First-principles data

1. HfGeSe (I4/mmm): r2SCAN+rVV10 mean atomic volume 18.7 Å^3/atom; vs experiment: HfGeSe (P4/nmm): volume 18.61 Å³/atom (diffraction)
2. Zr3Fe4Al12 (P63/mmc): r2SCAN mean atomic volume 15.0 Å^3/atom
3. MnRhZnSn (I-4m2): r2SCAN mean atomic volume 15.9 Å^3/atom
4. AgRh2Se4 (C2/m): r2SCAN+rVV10 mean atomic volume 19.2 Å^3/atom
5. Sr2Cd2P2Se (R-3m): r2SCAN mean atomic volume 25.9 Å^3/atom
6. La3SbTe2 (P-3m1): r2SCAN+rVV10 mean atomic volume 34.1 Å^3/atom
7. NaGaSb2 (P42/mnm): r2SCAN+rVV10 mean atomic volume 30.7 Å^3/atom
8. CsTa8Si2Te8 (C222): r2SCAN mean atomic volume 28.6 Å^3/atom
9. diamond cubic Si: r2SCAN mean atomic volume 20.1 Å^3/atom; vs experiment: volume 20.02 Å³/atom (diffraction)
10. Hf2CSb2 (P-3m1): r2SCAN mean atomic volume 21.4 Å^3/atom
11. Th3ZrTiN5 (Cm): PBEsol mean atomic volume 14.1 Å^3/atom
12. KPtSn (Pnma): r2SCAN mean atomic volume 24.4 Å^3/atom
13. GaAlN2 (P3m1): HSE06 mean atomic volume 10.9 Å^3/atom
14. Cs2NdTbTe4 (P2/c): r2SCAN mean atomic volume 41.0 Å^3/atom
15. CdIn2GeAs4 (I-42m): r2SCAN+rVV10 mean atomic volume 26.5 Å^3/atom
16. Ba3Cr2S6 (R-3c): r2SCAN mean atomic volume 23.9 Å^3/atom